Simulation summary

fcc Ru | DFT-LDA | volume: 13.1 Å³/atom; vs experimental value: Ru (P63/mmc): volume 13.57 Å³/atom (diffraction)
rutile HfO2 (#136) | PET-OMat-S (machine-learned potential) | volume: 12.7 Å³/atom; vs experimental value: HfO2 (P21/c): volume 11.53 Å³/atom (diffraction)